Simulation summary

compound & symmetry & system & method & remark & result & lab value \\
\hline
C$_{16}$F$_{8}$I$_{2}$ & P2$_{1}$/c & at p = 2 GPa & r2SCAN+D3(BJ) & doubtful & hole effective mass (harmonic mean over directions) 2.639 m_0 & - \\
Bi$_{2}$TeI & R-3m & (0001) biaxial strain, ε = -2.4% & rev-vdW-DF2 & - & volume per atom 37.2 Å^3/atom & - \\
GdPd$_{2}$Si$_{2}$ (gadolinium palladium silicide) & I4/mmm & -3% axial strain in the [001] direction & r2SCAN & - & DOS within ~0.2 eV of E$_{F}$ 0.425 states/eV per atom; spin polarization P close to the Fermi level -8.96 %; highest spin moment of any atom 6.821 μ_B; total energy per atom referenced to zero strain 5.842 meV atom⁻¹; uniaxial stress σ (positive in tension) -3.723 GPa & - \\
1:2 ordered perovskite Ta$_{2}$MgBa$_{3}$O$_{9}$ & - & at p = 9 GPa & r2SCAN & - & m$_{e}$* 0.69 m_0 & - \\
C$_{8}$H$_{6}$CrSe$_{4}$ & P-1 & - & rVV10 & - & ΔE$_{f}$ 0.38 eV per atom & - \\
Hf$_{2}$FeSi (hafnium iron silicide) & Cmcm & - & r2SCAN+rVV10 & doubtful: it includes the strain energy of another functional's geometry & ΔE$_{f}$ -0.53 eV per atom & - \\
Mg4Zn2STe5 & P3m1 & on the lattice of Mg4Sn2STe5 & TM & - & calculated band-gap energy 0.00 eV & - \\
Ti$_{3}$V$_{2}$N$_{4}$ (titanium vanadium nitride) & C2/m & at p = 4 GPa & r2SCAN & - & volume per atom 9.8 Å^3/atom & - \\
V2MoO8 & Cmm2 & - & HSE06 & - & calculated band-gap energy 2.06 eV & - \\
C$_{2}$H$_{12}$F$_{6}$N$_{6}$Ti & C2/m & (001) biaxial strain, ε = -1.2% & evGW@r2SCAN & - & calculated E$_{g}$^dir 8.704 eV & - \\
ordered Cd$_{0.2}$Hg$_{0.8}$Se$_{0.2}$Te$_{0.8}$ & Imm2 & - & LDA & - & ΔE$_{f}$ -0.14 eV per atom & - \\
ZnCu$_{2}$GeSe$_{4}$ & Pmn2$_{1}$ & (100) biaxial strain, ε = -1.6% & r2SCANh & - & calculated band-gap energy 0.88 eV & unstrained ZnCu2GeSe4 (phase not stated): band gap = 1.63 eV (direct) \\
CaRuFeP$_{2}$ (calcium ruthenium iron phosphide) & I-4m2 & - & PBEsol+DMFT & - & largest lasting magnetic moment of any d shell in the paramagnetic regime 0.190 μ_B; largest instantaneous d-shell magnetic moment 1.679 μ_B; quasiparticle mass enhancement 1/Z 1.222 & - \\
MgGeO3 & P21/m & +1.5% uniaxial strain along [010] & r2SCAN & - & hole effective mass (harmonic mean over directions) 3.135 m_0 & - \\
intermetallic V$_{2}$Ir$_{3}$Cd & P4/mmm & - & PET-OMAD-S (machine-learned potential) & without LO-TO splitting & highest Γ-point phonon frequency 292 cm^-1 & - \\
Sc2HfIn & P4/mmm & - & LAK & - & calculated band-gap energy 0.00 eV & - \\
W$_{4}$NiGaS$_{8}$ (tungsten nickel gallium sulfide) & F-43m & - & PBEsol & - & incompressibility 148 GPa & - \\
CsNa2Bi & Pmmn & - & HSE06 & doubtful & calculated band-gap energy 0.46 eV & - \\
C$_{7}$H$_{9}$N & Fdd2 & - & rVV10 & - & volume per atom 8.9 Å^3/atom & volume = 9.48 Å³/atom (120 K, diffraction) \\
ordered ZrGa$_{0.75}$Al$_{0.25}$ & Pmm2 & - & r2SCAN & - & volume per atom 19.4 Å^3/atom & - \\
ordered NaIn$_{0.5}$Ga$_{0.5}$Te$_{2}$ & Amm2 & - & MACE-MPA-0 (machine-learned potential) & - & G$_{Hill}$ 4.31 GPa; Young's modulus (Voigt–Reuss–Hill average) 12.15 GPa; Poisson's ratio (Voigt–Reuss–Hill average) 0.409; longitudinal wave velocity of the polycrystalline aggregate 2.607 km s⁻¹; isotropic aggregate V$_{S}$ 1.023 km s⁻¹; θ$_{D}$ from elastic constants 103.3 K & - \\
VI3 & C2/m & - & r2SCAN+D3(BJ) & - & highest spin moment of any atom 2.078 μ_B & - \\
fergusonite LuNbO4 & C2/c & +4.5% biaxial strain in the (001) plane & MACE-MPA-0 (machine-learned potential) & - & total energy per atom referenced to zero strain 17.17 meV atom⁻¹; average in-plane normal stress (+ tensile, − compressive) 1.855 GPa & - \\
LiYbTe$_{2}$ (lithium ytterbium telluride) & Imma & - & PBEsol & - & incompressibility 45 GPa & - \\
PbCo$_{2}$La$_{2}$Ge$_{3}$Si$_{2}$ & C2 & - & MACE-MPA-0 (machine-learned potential) & - & volume per atom 19.5 Å^3/atom & - \\
intermetallic Pt$_{4}$CuZn$_{3}$ & I4/mmm & (110) biaxial strain, ε = -3% & PET-OMat-S (machine-learned potential) & - & volume per atom 14.0 Å^3/atom & - \\
LuSc$_{3}$O$_{6}$ (lutetium scandium oxide) & R-3 & - & MACE-MPA-0 (machine-learned potential) & - & incompressibility 137 GPa & - \\
ordered Mg$_{0.25}$Hg$_{0.5}$Zn$_{0.25}$Te & P-4m2 & -1% axial strain in the [001] direction & CHGNet 0.3.0 (machine-learned potential) & - & total energy per atom referenced to zero strain 0.054 meV atom⁻¹; uniaxial stress σ (positive in tension) -0.056 GPa & - \\
Ba$_{2}$SrAl$_{2}$As$_{4}$ (barium strontium aluminum arsenide) & C2/m & - & HSE06 & - & calculated E$_{g}$^dir 0.745 eV & - \\
ZnNi2Br6 & P-31m & - & r2SCAN+rVV10 & - & G$_{Hill}$ 14.73 GPa; Young's modulus (Voigt–Reuss–Hill average) 37.45 GPa; elastic stiffness coefficient c$_{11}$ 86.88 GPa; elastic stiffness coefficient c$_{12}$ 26.63 GPa; elastic stiffness coefficient c$_{13}$ 9.02 GPa; elastic stiffness coefficient c$_{33}$ 27.34 GPa & - \\
Pt$_{2}$SnSSe$_{5}$ & P3m1 & - & r2SCAN-L & doubtful: it includes the strain energy of another functional's geometry & ΔE$_{f}$ -0.38 eV per atom & - \\
ordered Mg$_{0.25}$Cd$_{0.75}$Te & P-4m2 & in the unit cell of MgZn$_{3}$Te$_{4}$ & LDA & - & hole effective mass (harmonic mean over directions) 0.230 m_0 & - \\